Calculated properties

With PET-OMat-S (machine-learned potential), we obtain for Re3CuZn4 intermetallic (space group Im-3m, cubic) an elastic constant C11 of 137.2 GPa, an elastic constant C12 of 219.5 GPa, an elastic constant C44 of 130.8 GPa and a highest zone-centre vibration of the computed cell of 258.7 cm⁻¹.
Calculations on Mn4CdP4S (space group I4/mmm, tetragonal) with DFT (PBEsol) yield a density of 4.826 g/cm³, a mean distance to the nearest neighbour of 2.310 Å, a lattice constant a of 8.296 Å, a lattice constant c of 4.881 Å and a mean distance from the Mn site to its 5 nearest neighbours of 2.378 Å.
With PBE+D3(BJ), we obtain for tin bismuth sulfide (SnBi2S6) (space group R3, rhombohedral) (+2% biaxial strain in the (0001) plane) a density of states within about 0.2 eV of the Fermi level of 0.474 states/eV per atom, an energy relative to the unstrained cell of 3.528 meV/atom and a mean in-plane stress, positive in tension of 1.099 GPa.
With PET-OMat-S (machine-learned potential), we obtain for magnesium zinc oxide (MgZnO2) (space group P3m1, trigonal) (+1% biaxial strain in the (0001) plane) a volume of 12.4 Å³ per atom.
With DFT (PBE), we obtain for Hg2Zn5SeTe6 (space group Imm2, orthorhombic) a volume of 30.4 Å³ per atom.
Calculations on zinc-blende SiSn with PBE0 yield a computed smallest direct gap of 1.899 eV.
With AM05, we obtain for eta-InCu2 (space group P6_3/mmc, hexagonal) (at 6 GPa) a density of states within about 0.2 eV of the Fermi level of 0.171 states/eV per atom.
Calculations on calcite-type CdCO3 with WC yield a volume of 11.4 Å³ per atom. Measurements on it find a volume of 11.39 Å³/atom (diffraction).
With DFT (PBE), we obtain for hafnium zirconium titanium nitride (HfZrTiN3) (space group P3m1, trigonal) (+0.5% biaxial strain in the (0001) plane) a density of states within about 0.2 eV of the Fermi level of 0.343 states/eV per atom.
With DFT (PBE), we obtain for willemite-II Si3N4 (-0.5% biaxial strain in the (111) plane) (remark: doubtful) a hole mass (harmonic mean over directions) of 1.341 m_e.
With PET-OMat-S (machine-learned potential), we obtain for WRe7 intermetallic (space group Pmmm, orthorhombic) a shear modulus (Hill average) of 139.1 GPa, a Young's modulus (Hill average) of 365.7 GPa, a Poisson's ratio (Hill average) of 0.314, a longitudinal speed of sound in a polycrystal of 5.039 km/s, a transverse speed of sound in a polycrystal of 2.623 km/s and an elastic Debye temperature of 352.2 K.
With SevenNet-l3i5+D3(BJ) (machine-learned potential), we obtain for MoSSe (space group P-6m2) (+1% uniaxial strain along [0001], other dimensions held) (remark: without LO-TO splitting) a highest zone-center phonon of 462 cm⁻¹. Measurements on MoSSe (Janus 2H-type monolayer, P3m1) find a highest zone-centre phonon of 444 cm⁻¹ (monolayer, 10 K, Raman).
Calculations on Ru4GeSi3 (space group R3, rhombohedral) (+3.6% biaxial strain in the (11-20) plane) with PET-MAD-S 1.6+D3(BJ) (machine-learned potential) yield a lowest optical phonon at the zone centre (negative if imaginary) of 121.1 cm⁻¹.
Calculations on AlAsO4 (space group P-421m) with DFT (PBE) (remark: doubtful: it includes the strain energy of another functional's geometry) yield a formation energy of -1.67 eV per atom. In the lab, AlAsO4 (P3121) shows a formation enthalpy of -1431.1 kJ/mol (298.15 K).
With r2SCAN+rVV10, we obtain for WMo3S8 (space group Imm2) (remark: doubtful) an electron effective mass of 0.56 electron masses.
Calculations on NbOCl3 (space group P4_2/mnm, tetragonal) (-3.6% biaxial strain in the (001) plane) with r2SCAN+D3(BJ) yield a lattice constant a of 10.53 Å, a lattice constant c of 3.805 Å, a density of 3.390 g/cm³, a mean distance to the nearest neighbour of 2.183 Å, a shortest distance from Cl to its first shell of neighbours of 2.268 Å and a longest distance from Cl to its first shell of neighbours of 2.546 Å. When unstrained NbOCl3 (P42/mnm) is measured, the density is 3.05 g/cm³. When unstrained NbOCl3 (tetragonal, P42/mnm) is measured, a = 10.87, c = 3.96 Å.
Calculations on cubic SnTiO3 (space group Pm-3m) with DFT (PBE) yield a volume of 12.3 Å³ per atom.
Calculations on α-quartz-type CO2 (at 7.5 GPa) with DFT (PBE) (remark: doubtful) yield a hole mass (harmonic mean over directions) of 1.754 m_e.
Calculations on yttrium niobium oxide (YNbO4) (space group P2_1, monoclinic) (-3% biaxial strain in the (001) plane, other dimensions held) with rev-vdW-DF2 yield a computed band gap of 2.46 eV. Experiment gives unstrained YNbO4 (C2/c) a band gap of 4.1 eV (powder, absorption edge and luminescence excitation).
Calculations on nickel selenide (NiSe) (space group P4_2/mmc, tetragonal) (+3% uniaxial strain along [001]) with r2SCAN+SOC (remark: doubtful: the average over energy may be far from the value at the Fermi level itself, and can even change the other way) yield a density of states within about 0.2 eV of the Fermi level of 0.532 states/eV per atom.
Calculations on Al2PAs (space group R3m, rhombohedral) (+1.5% biaxial strain in the (11-20) plane) with HSE06@PBE yield a computed band gap of 1.93 eV.
With DFT (PBEsol), we obtain for TiHfSrBaO6 (space group F-43m, cubic) (remark: without LO-TO splitting) a highest zone-center phonon of 820 cm⁻¹.
Calculations on SnCSi2O8 (space group Immm, orthorhombic) with DFT (PBE) yield a formation energy of -1.26 eV per atom.
Calculations on indium copper oxide (InCu7O4) (space group C2/m, monoclinic) (-3% biaxial strain in the (001) plane) with MACE-MPA-0 (machine-learned potential) yield a volume of 14.2 Å³ per atom.